Q: What does DFT-PBE give for an atomically thin sheet of ordered MoSe0.5S1.5 (-0.8% biaxial strain in its plane)?
A: The ionization potential is 5.69 eV.

Task: estimate the DFT-PBE result for β-Si3N4 in P6_3/m, #176 (remark: doubtful: it includes the strain energy of another functional's geometry).
Answer: enthalpy of formation -1.07 eV/atom
In experiments on Si3N4 (P63/m), the formation enthalpy is -828 kJ/mol (powder, 298.15 K, fluorine combustion calorimetry).

Task: estimate the DFT-PBEsol result for monoclinic K2As4S7 in C2/c, #15 (on the lattice of K2Sb4S7) (remark: doubtful).
Answer: electron effective mass 1.39 m_e

Q: What does DFT-PBEsol give for orthorhombic W3MoGeSi7 in Imm2, #44?
A: The average DOS within approximately ±0.4 eV of the Fermi level is 0.141 states/eV per atom.

Task: estimate the DFT-PBE result for α-quartz-type GaAsO4 (-1% biaxial strain in the (0001) plane).
Answer: volume per atom 14.5 Å³ per atom
In the lab, unstrained GaAsO4 (P3121) shows a volume of 13.61 Å³/atom (173 K, diffraction).

Task: estimate the HSE06@PBE result for tetragonal Rb2Mg2SbBi in P4mm, #99 (-2% uniaxial strain along [001]).
Answer: calculated band-gap energy 1.30 eV

Task: estimate the optB88-vdW result for hexagonal ordered Nb0.5Ta0.5P in P-6m2, #187 (remark: doubtful).
Answer: average DOS within approximately ±0.2 eV of the Fermi level 0.181 states/eV per atom

Task: estimate the rVV10 result for rhombohedral MoSTe in R3m, #160 (+1% uniaxial strain along [1-100]).
Answer: energy relative to the unstrained structure 0.938 meV/atom and uniaxial tensile stress (negative in compression) 1.359 GPa

Task: estimate the PBE+U result for cubic CaMn3Ir4O12 in Im-3, #204.
Answer: maximum atom-resolved spin moment 4.220 Bohr magnetons

Task: estimate the mBJ result for R-phase BiFeO3 (+3.6% biaxial strain in the (0001) plane, other dimensions held).
Answer: electron effective mass 6.02 m_e

Task: estimate the PET-OMat-S (machine-learned potential) result for monoclinic PdNi3Si4 in Pm, #6.
Answer: volume per atom 12.9 Å³ per atom

Task: estimate the DFT-PBE result for tetragonal Pb3SnTe4 in P4/mmm, #123 (-2.4% biaxial strain in the (001) plane).
Answer: length of lattice vector a 4.503 Å, cell parameter along the c axis 13.11 Å, volumetric mass density 7.812 g/cm^3, avg. NN distance rNN 3.184 Å, minimum first-shell distance around Sn 3.184 Å and distance from tin to the furthest atom in its first coordination sphere 3.228 Å

Q: What does GFN1-xTB (tight binding) give for NbWS4 in Cm (-4.5% uniaxial strain along [010], other dimensions held)?
A: The average DOS within approximately ±0.2 eV of the Fermi level is 0.622 states/eV per atom, the energy relative to the unstrained structure is 18.07 meV/atom and the uniaxial tensile stress (negative in compression) is -8.764 GPa.

Task: estimate the DFT-r2SCAN result for trigonal PdPt2 in P-3m1, #164.
Answer: average DOS within approximately ±0.2 eV of the Fermi level 1.682 states/eV per atom and avg. Fermi velocity vF 3.661 10⁵ m/s

Task: estimate the DFT-PBE result for tetragonal La2ScRuO6 in P4/mmm, #123.
Answer: average DOS within approximately ±0.2 eV of the Fermi level 0.285 states/eV per atom, spin polarisation in the vicinity of the Fermi level -42.09 % and maximum atom-resolved spin moment 0.705 Bohr magnetons

Q: What does PET-MAD-S 1.6 (machine-learned potential) give for hexagonal WSi2 in P6222?
A: The lowest optical phonon frequency at Γ (imaginary shown as negative) is 152.6 1/cm.